Q: What does WC give for rutile (titanium dioxide)?
A: The calculated lowest direct bandgap is 1.772 eV.
In experiments on it, the smallest direct gap is 3.2 eV (rutile).

Q: What does vdW-DF-cx give for coccinite (mercuric iodide) (+2.4% equibiaxial strain in (001)) (remark: doubtful: it relaxed to a cell whose proportions differ from the given one's by over 8%)?
A: The calculated lowest direct bandgap is 1.022 eV.
In experiments on unstrained HgI2 (red, P42/nmc), the band gap is 2.14 eV (polycrystal, 298 K, reflection).

Q: What does HSE06 hybrid DFT give for a sheet of TiSn₂Se₆ (-1.5% uniaxial strain along the shortest lattice vector) (remark: doubtful: the result may owe much to the strain of another method's geometry)?
A: The calculated lowest direct bandgap is 1.033 eV.

Task: estimate the r2SCAN+D4 result for NaSbBr₂Cl₂ (Pm, no. 6) (+1% equibiaxial strain in (100)).
Answer: calculated lowest direct bandgap 2.381 eV

Q: What does HSE06@PBE give for SnCdO₂ (P4/nmm, no. 129)?
A: The calculated lowest direct bandgap is 1.887 eV.

Task: estimate the HSE06 hybrid DFT result for tetragonal ruthenium sesquisilicide (P4̄c2, no. 116).
Answer: calculated lowest direct bandgap 0.884 eV
Measurements on it find a band gap of 0.44 eV (high-temperature, thermal gap).

Task: estimate the DFT-LDA result for W₃MoS₈ (P6̄m2, no. 187) (-0.75% equibiaxial strain in (0001)).
Answer: calculated lowest direct bandgap 1.594 eV
In the lab, Mo0.25W0.75S2 (alloy, P63/mmc) shows a band gap of 2.27 eV (1 layer, 300 K, scanning tunnelling spectroscopy).

Task: estimate the DFT (PBE) result for a sheet of PbBi₂Te₄.
Answer: calculated lowest direct bandgap 1.263 eV

Task: estimate the HSE06@PBE result for monoclinic lithium zirconate (+1.5% equibiaxial strain in (001)).
Answer: calculated lowest direct bandgap 5.841 eV
When unstrained Li2ZrO3 (C2/c) is measured, the smallest direct gap is 5.5 eV (powder, UV-vis diffuse reflectance).

Q: What does r2SCAN meta-GGA give for double perovskite Sr₂ZnTeO₆ (I4/m, no. 87)?
A: The calculated lowest direct bandgap is 2.391 eV.
In the lab, Sr2ZnTeO6 (C2/m) shows a band gap of 4.14 eV (powder, 298 K, diffuse reflectance).

Q: What does r2SCAN+SOC give for Ce₃ZrO₈ (C2/c, no. 15)?
A: The calculated lowest direct bandgap is 2.176 eV.

Q: What does GLLB-SC give for Ge₃Si₁₃ (Cm, no. 8) (+0.8% equibiaxial strain in (001))?
A: The calculated lowest direct bandgap is 1.240 eV.

Q: What does rev-vdW-DF2 give for Zr2Fe2AsI (R3m) (+3.6% shear strain between [1-100] and [0001])?
A: The calculated lowest direct bandgap is 0.487 eV.

Task: estimate the r2SCAN meta-GGA result for Hf₂GeTiO₈ (C222, no. 21).
Answer: calculated lowest direct bandgap 3.460 eV

Task: estimate the GW (G₀W₀@PBE) result for yttrium oxyiodide (P4/nmm, no. 129) (in the unit cell of BiOI).
Answer: calculated lowest direct bandgap 5.065 eV

Q: What does DFT (PBE) give for GaAlN2 (P3m1) (+2% biaxial strain in the (0001) plane, other dimensions held)?
A: The calculated lowest direct bandgap is 2.351 eV.